## MgZnIn4O8 (space group F-43m)
PET-OMAD-S (machine-learned potential) results
V/N: 12.8 Å³ per atom

## BaSrCa2O2Se2 (space group P3m1)
MACE-MPA-0 (machine-learned potential) results
V/N: 26.9 Å³ per atom

## Y3NiAl3Ge2 (space group P-62m)
GAM results
V/N: 19.0 Å³ per atom
experiment: volume = 19.31 Å³/atom (diffraction)

## MgCdAt4 (space group I41/a)
r2SCAN+D4 results
V/N: 44.2 Å³ per atom

## PbSnSSe (space group R3m)
GGA-PBEsol results
V/N: 26.0 Å³ per atom

## PbTiSe3 (space group P4mm)
GGA-PBEsol results
V/N: 26.6 Å³ per atom

## Ag6P2O6SeS (space group R3)
r²SCAN results
V/N: 16.9 Å³ per atom

## SnGe3SeTe3 (space group Pm), ε_biax = -1% in the (001) plane
r2SCAN+rVV10+SOC results
V/N: 27.9 Å³ per atom

## Ca4AuCu (space group I422), ε_biax = +1% in the (001) plane
r²SCAN results
V/N: 29.4 Å³ per atom

## Ta2NbC2Si (space group I4mm)
GGA-PBEsol results
V/N: 13.8 Å³ per atom

## Y2TeSeF2 (space group C2/m), ε_biax = +1% in the (010) plane
GGA-PBEsol results
V/N: 22.4 Å³ per atom

## Ni4AlAs3 (space group P-6m2)
r²SCAN results
V/N: 13.9 Å³ per atom

## Sc4SbGaN2 (space group P-6m2)
GGA-PBEsol results
V/N: 15.9 Å³ per atom

## Sr2Ni2In3Sn3 (space group C2)
MACE-MPA-0 (machine-learned potential) results
V/N: 25.2 Å³ per atom

## Lu2S2Se (space group Immm)
r²SCAN results
V/N: 25.6 Å³ per atom

## mercury(II) telluride (space group P3221), ε_biax = -2% in the (11-20) plane
PET-OMAD-S (machine-learned potential) results
V/N: 29.3 Å³ per atom
experiment: unstrained HgTe (F-43m): volume = 34.01 Å³/atom (diffraction)

## Mg2HgO3 (space group C2/m)
SevenNet-l3i5+D3(BJ) (machine-learned potential) results
V/N: 11.9 Å³ per atom

## Sr2K2NiO2Se2 (space group I4/mmm)
HSE06 results
V/N: 21.3 Å³ per atom

## Pd6Te3Se (space group R3)
HSE06 results
V/N: 20.7 Å³ per atom

## Au3PSSe3 (space group Cm)
r²SCAN results
V/N: 23.9 Å³ per atom

## Nb2WB6 (space group R-3m)
rev-vdW-DF2 results
V/N: 9.1 Å³ per atom

## Ga3PAs2 (space group Pmm2)
r²SCAN results
V/N: 21.9 Å³ per atom

## CsNaMg2As2 (space group P4mm)
optB88-vdW results
V/N: 28.7 Å³ per atom

## Cs2TeBr3Cl3 (space group Cm)
r2SCAN+rVV10 results
V/N: 33.4 Å³ per atom

## Sr2CuZn (space group R3m)
AM05 results
V/N: 30.9 Å³ per atom

## BAlAs2 (space group Pmm2), ε_biax = -3% in the (001) plane
HSE06 results
V/N: 17.2 Å³ per atom

## Sc2Zn2Sn (space group Cmmm)
r2SCAN+rVV10+SOC results
V/N: 18.9 Å³ per atom

## tin(IV) oxide (space group Pbca), ε_biax = +1% in the (001) plane
SevenNet-l3i5 (machine-learned potential) results
V/N: 11.6 Å³ per atom
experiment: unstrained SnO2 (P42/mnm): volume = 11.92 Å³/atom (diffraction)

## MnHgSeTe (space group Cm)
r²SCAN results
V/N: 30.2 Å³ per atom

## Cs3KAu2AsP (space group Pm)
r²SCAN results
V/N: 34.6 Å³ per atom

## VWMo2Si8 (space group Pmmm)
r²SCAN results
V/N: 13.2 Å³ per atom

## Si5CGe4 (space group I-4m2)
HSE12s results
V/N: 18.7 Å³ per atom